Computed values

Task: estimate the LDA+SOC result for Sn (space group Fm-3m) (remark: doubtful: the k-mesh, or the interpolation on it, may be too coarse).
Answer: volume 25.7 Å³/atom
Experimentally, Sn (I41/amd) has a volume of 27.05 Å³/atom (diffraction).

Q: What does DFT (PBE) give for baddeleyite-type TaNO?
A: The unit-cell edge length a is 5.008 Å, the b is 5.066 Å, the c-axis length is 5.226 Å, the calculated density is 10.72 g/cm^3, the average nearest-neighbour interatomic distance is 2.036 Å and the lattice angle β of the conventional cell is 99.69 °.
When it is measured, a = 4.967, b = 5.035, c = 5.183 Å (baddeleyite (monoclinic), 300 K, powder XRD, on the paper's own axes).

Q: What does MACE-MPA-0 (machine-learned potential) give for ScInN₂ (space group C2/m, #12) (+0.75% biaxial strain in the (001) plane)?
A: The E_strained − E_unstrained is 1.594 meV/atom and the average in-plane stress (tensile positive) is 2.745 GPa.

Task: estimate the DFT (PBEsol) result for Li₂MgMnPd₄ (space group R3̄m, #166) (-3.6% biaxial strain in the (0001) plane, other dimensions held).
Answer: magnetization M 0.55 μ_B/atom

Q: What does r2SCAN meta-GGA give for cesium silver bismuth chloride (space group P4/mmm, #123) (at 6 GPa)?
A: The density of states within about 0.2 eV of the Fermi energy is 0.101 states/eV per atom.

Q: What does r²SCAN+rVV10 give for barium oxide (space group P4/nmm, #129) (on the lattice of PbO) (remark: doubtful)?
A: The hole effective mass mh* harmonically averaged over directions is 1.473 m₀.

Task: estimate the DFT (PBEsol) result for Na₂GaBC₂ (space group P6̄m2, #187).
Answer: c-axis length 8.606 Å and calculated density 3.347 g/cm^3

Q: What does optB88-vdW give for Ge₅SiN₈ (space group I4̄, #82)?
A: The conduction-band effective mass is 0.26 m₀.

Task: estimate the r2SCAN meta-GGA result for Zn3S2Te (space group I-4m2) (-3% biaxial strain in the (001) plane).
Answer: E_strained − E_unstrained 11.45 meV/atom and average in-plane stress (tensile positive) -2.829 GPa

Q: What does DFT (PBE) give for Ba₂PbHf₃O₉ (space group P4/mmm, #123) (-1.5% biaxial strain in the (110) plane)?
A: The E_strained − E_unstrained is 7.116 meV/atom and the average in-plane stress (tensile positive) is -5.099 GPa.

Q: What does DFT (PBEsol) give for TaMoN2 (space group P3m1)?
A: The density of states within about 0.2 eV of the Fermi energy is 0.644 states/eV per atom and the ⟨vF⟩ is 2.872 10⁵ m/s.

Task: estimate the DFT (PBEsol) result for Sb5Sn (space group R32) (on the lattice of Au5Sn).
Answer: average nearest-neighbour interatomic distance 2.931 Å and mean distance between the antimony site and the 12 closest atoms 2.934 Å